First-principles data

crystal, space group, system, measured, method, remark, result
In₂PAs, P4̄m2, -, -, GW (G0W0@PBE), -, calculated E_g 0.6 eV
HfV, P-6m2, -, -, PET-OMat-S (machine-learned potential), -, lowest optical-branch frequency at the BZ center (negative for an imaginary mode) 97.97 cm-1
YNi₂Ge₂, I4/mmm, -, -, PET-OMat-S (machine-learned potential), without LO-TO splitting, highest phonon wavenumber at q = 0 (without LO–TO splitting) 258 cm-1
tungsten trisulfide, P4/nmm, 1 GPa, -, PBE+D3(BJ), -, unit-cell parameter a 6.289 angstrom; lattice parameter c 5.518 angstrom; mass density 4.261 g/cc; average nearest-neighbor distance ⟨d_NN⟩ 2.213 angstrom; shortest S–neighbor distance in the first coordination shell 2.122 angstrom; maximum first-shell S–neighbour separation r_max 2.303 angstrom
Ba₂Mn₃As₂O₂, I4/mmm, keeping the Ba₂Zn₃As₂O₂ lattice, -, HSEsol, -, total magnetic moment per atom 1.6 μB per atom
LiBiZr2O6, P4/mmm, -, -, DFT-LDA, -, calculated E_g 1.7 eV
copper tantalum selenide, P4̄3m, -, -, GGA-PBEsol, -, ν_VRH 0.241; longitudinal wave velocity of the polycrystalline aggregate 3.322 km s⁻¹; isotropic aggregate V_S 1.941 km s⁻¹; Debye temperature from elastic constants 228.8 K
Rb₆BiAs, P4/mmm, 3 GPa, -, r2SCAN+D4+SOC, doubtful, hole eff. mass (directional harmonic avg.) 0.523 mₑ
LaPdFeGe₂, F222, "-2.4% equibiaxial strain in (001), other strain components zero", -, PET-OMat-S (machine-learned potential), -, ΔE vs. the undeformed cell 11.16 meV/atom; average in-plane stress (σ_xx + σ_yy)/2 (tensile > 0) -3.983 GPa
Ga2AlP3, Cmc21, Cmc21 order with 33% unlike pairs, -, MACE-MPA-0 (machine-learned potential), -, formation energy per atom -0.5 eV per atom
In₂SeS, -, two-dimensional crystal, -, revPBE+D3(BJ), -, lowest optical-branch frequency at the BZ center (negative for an imaginary mode) 36.99 cm-1
Ta₂MoSi₆, C222, -, -, r2SCAN meta-GGA, -, unit-cell parameter a 4.706 angstrom; b-axis length 8.250 angstrom; lattice parameter c 6.525 angstrom; mass density 8.211 g/cc; average nearest-neighbor distance ⟨d_NN⟩ 2.550 angstrom
GeZrO₄, P4̄m2, keeping the HfZrO₄ lattice, -, GW (G0W0@PBE), -, calculated minimum direct band gap 0.821 eV
LiAg₃Cl₄, P4̄3m, (001)-plane biaxial strain: -1%, -, GGA-PBE, -, V/N 26 Å³ per atom
ZrSi₃O₈, P2/m, -, -, GGA-PBE, -, bulk elastic modulus 247 GPa
1H-CaAlSi, -, "+1.5% equibiaxial strain in (0001), other strain components zero", -, GGA-PBE, -, average nearest-neighbor distance ⟨d_NN⟩ 2.741 angstrom; shortest Ca–neighbor distance in the first coordination shell 3.294 angstrom; maximum first-shell Ca–neighbour separation r_max 3.294 angstrom
BiSbSe₃, -, two-dimensional crystal, -, DFT-LDA, doubtful, IP 5.9 eV
double perovskite Ba₂CoMoO₆, -, "+2% equibiaxial strain in (001), other strain components zero", -, GGA-PBEsol, -, total magnetic moment per atom 0.3 μB per atom
B2 FeCo, Pm3̄m, -, volume 11.66 Å³/atom (diffraction), GGA-PBEsol, -, V/N 11 Å³ per atom
zinc-blende GaP, F-43m, -, smallest direct gap 2.78 eV (E0 end point of the alloy series), DFT-LDA, -, calculated minimum direct band gap 1.347 eV
lead(II) oxide, P4₂/mmc, -, "PbO (P4/nmm): volume 19.64 Å³/atom (2 K, diffraction)", GGA-PBE, -, V/N 22 Å³ per atom
Sn3SiO8, C2/m, -, -, GGA-PBEsol, -, V/N 11 Å³ per atom
TiCuAl₂, R3m, -, -, GGA-PBE, -, density of states within about 0.2 eV of the Fermi energy 0.575 states/eV per atom
LaSH, P4/nmm, -, -, GGA-PBE, -, G_H 39.73 GPa; polycrystalline Young's modulus (Hill) 100.9 GPa; elastic stiffness constant C11 144.2 GPa; elastic stiffness constant C12 59.17 GPa; elastic stiffness constant C13 51.97 GPa; elastic stiffness constant C33 78.92 GPa
Sr₂AlSbO₆, Fm3̄m, -, -, DFT-LDA, -, calculated minimum direct band gap 1.771 eV
1T-PtSe2, P-3m1, -, -, PBE+D3(BJ), doubtful, mean carrier speed at the Fermi energy 3.783 10⁵ m/s
Al₂NP, P4̄m2, -, -, GGA-PBE, -, formation energy per atom -0.7 eV per atom
NbSeTe, P3m1, (0001)-plane biaxial strain: -1.2%, -, PBE+D3(BJ), -, calculated E_g 0.0 eV
Sr₂HfTaO₆, C2/m, -, -, DFT-LDA, -, density of states within about 0.2 eV of the Fermi energy 0.197 states/eV per atom
HfZrNi2Sn2, R3m, -1% uniaxial strain along [0001], -, DFT-LDA, -, V/N 18 Å³ per atom
Sn₃ZnO₄, Pmm2, (001)-plane biaxial strain: -1.5%, -, PBE+D3(BJ), without LO-TO splitting, highest phonon wavenumber at q = 0 (without LO–TO splitting) 562 cm-1
rock salt zirconium nitride, -, (001)-plane biaxial strain: -1.5%, -, GGA-PBE, -, lowest optical-branch frequency at the BZ center (negative for an imaginary mode) 462.5 cm-1